Computed values

monoclinic Rb2NaInI4 [No. 10], -0.75% biaxial strain in the (100) plane
functional: DFT-HSE06
calculated smallest valence-to-conduction band gap at the same k-point: 3.589 eV

monoclinic Cr2CP2 [No. 12], on the lattice of V2CP2
functional: rVV10
D(E) averaged from about 0.2 eV below to about 0.2 eV above EF: 0.899 states/eV per atom

HZnOF [Pnma]
functional: DFT-HSE06
remark: doubtful: two programs disagree under PBEsol
lattice parameter c: 4.705 angstrom
experiment: a = 10.228, b = 3.112, c = 4.716 Å (diffraction, on the paper's own axes)

triclinic Rb3LuBrCl5 [No. 1]
functional: DFT-PBEsol
bulk modulus B: 14 GPa

cubic CaMgZnAl [No. 216], at 6 GPa
functional: DFT-HSE06
calculated band gap: 0.00 eV

tetragonal perovskite barium plumbate, +2% biaxial strain in the (100) plane, other dimensions held
functional: DFT-r2SCAN
lowest optical phonon frequency at Γ (imaginary shown as negative): -54.57 cm⁻¹

rhombohedral Pb3SiGe4 [No. 160], on the lattice of Sn3SiGe4
functional: DFT-PBEsol
D(E) averaged from about 0.2 eV below to about 0.2 eV above EF: 0.268 states/eV per atom

orthorhombic VCrPt4 [No. 47], +3% uniaxial strain along [010], other dimensions held
functional: SevenNet-l3i5 (machine-learned potential)
remark: without LO-TO splitting
highest-frequency Γ mode without LO–TO splitting: 215 cm⁻¹

Sr2SSe [R3m]
functional: DFT-r2SCAN
density: 4.035 g/cm3
mean nearest-neighbour distance: 3.058 angstrom
cell length a: 4.274 angstrom
lattice parameter c: 22.34 angstrom
minimum distance from Sr to any other atom: 3.024 angstrom

hexagonal LaFBr2 [No. 194]
functional: r2SCAN+D3(BJ)
calculated band gap: 4.11 eV

monoclinic CuNiO2 [No. 12], -1% biaxial strain in the (001) plane
functional: DFT-PBEsol
D(E) averaged from about 0.2 eV below to about 0.2 eV above EF: 0.324 states/eV per atom
Fermi-surface average of vF: 2.493 10⁵ m/s
spin polarization around the Fermi energy: 82.33 %
maximum spin magnetic moment on a single atom: 1.077 μ_B
E_strain: 1.344 meV atom⁻¹
average of the two in-plane principal stresses (tension taken as positive): -2.297 GPa

cubic MgCuIn [No. 216]
functional: DFT-HSE06
calculated band gap: 0.00 eV

cubic Ba2PSbO6 [No. 225]
functional: SevenNet-l3i5+D3(BJ) (machine-learned potential)
remark: without LO-TO splitting
highest-frequency Γ mode without LO–TO splitting: 688 cm⁻¹

rhombohedral GaInS2 [No. 166]
functional: DFT-r2SCAN
ΔHf: -0.53 eV atom⁻¹

tetragonal Ti3Mo2Ni [No. 123]
functional: DFT-r2SCAN
lowest optical phonon frequency at Γ (imaginary shown as negative): 73.57 cm⁻¹

Na4LiInO4 [C2]
functional: DFT-PBEsol
polycrystalline transverse sound velocity: 2.468 km/s
elastic Debye temperature θD: 338.7 K